compound  space group  case  functional  volume per atom [Å^3/atom]  measured
MoPt  Amm2  -  DFT (r2SCAN)  15  -
Al5GaSbAs5  #156  -  DFT (LDA)  24  -
Au  #139  -  optB88-vdW  18  Au (Fm-3m): volume = 16.88 Å³/atom (293 K, diffraction)
TaNb2AsSb2  Imm2  -  DFT (r2SCAN)  20  -
CsO4Br  #141  -  DFT-PBEsol  20  volume = 20.42 Å³/atom (diffraction)
Cs2OsO2Br4  C2/m  -  DFT (r2SCAN)  33  -
Mg2V2O7  P-1  -0.8% uniaxial strain along [100]  MACE-MPA-0 (machine-learned potential)  13  unstrained Mg2V2O7 (P-1): volume = 12.13 Å³/atom (diffraction)
Al5C3N  #186  +1% uniaxial strain along [11-20]  DFT-PBEsol  11  unstrained Al5C3N (P63mc): volume = 11.22 Å³/atom (diffraction)
SnIrCa  #129  at 3 GPa  DFT (r2SCAN)  22  -
D03 LaMg3  -  -  DFT-PBEsol  26  volume = 26.16 Å³/atom (diffraction)
AlRuMg2  #194  -  DFT-PBEsol  17  -
RhFe5  #12  -  MACE-MPA-0 (machine-learned potential)  13  -
Al3AuZr2  #166  -  AM05  17  -
α-Sn  -  +1% biaxial strain in the (110) plane  PET-OMat-S (machine-learned potential)  37  unstrained Sn (Fd-3m): volume = 34.19 Å³/atom (diffraction)
Zn2HgCdSe4  #160  -  hybrid DFT (HSE06)  26  -
Ir3ScB2  #191  -  hybrid DFT (HSE06)  13  -
SnRaLiNaSe4  #82  -  r2SCAN+D3(BJ)+SOC  29  -
Zn6AgPt  #187  -  PET-OMAD-S (machine-learned potential)  14  -
Pb2HgBr4  #12  -  rev-vdW-DF2  39  -
CuAg2Pt3  #164  -2% uniaxial strain along [11-20]  DFT-PBEsol  15  -
Zr3In  Pm-3n  -  DFT (LDA)  21  Zr3In (Pm-3m): volume = 22.18 Å³/atom (diffraction)
rock salt YN  #225  +1.5% biaxial strain in the (001) plane  vdW-DF  16  unstrained YN (Fm-3m): volume = 14.50 Å³/atom (diffraction)
Cu5Ti  #216  -  SCAN+rVV10  12  -
LaFe2C2  Fmmm  -  DFT-PBEsol  12  -
PbTe2  #140  -  GFN1-xTB (tight binding)  28  -
Hf2MoVN2  Pm  -  SevenNet-l3i5 (machine-learned potential)  13  -
In4PBi3  #215  -  DFT (r2SCAN)  35  -
TaSn2Se4Te2  #12  -  rVV10  28  -
Pt2Mo-type Ni2V  -  -  PET-OMat-S (machine-learned potential)  11  volume = 11.57 Å³/atom (diffraction)
K2HgSe2  I4/mmm  -  PET-OMat-S (machine-learned potential)  40  -
tetragonal HfSrO3  -  +1.5% biaxial strain in the (100) plane  PET-OMat-S (machine-learned potential)  14  -
SnCs2BrCl3I2  #42  -  DFT-PBEsol  36  -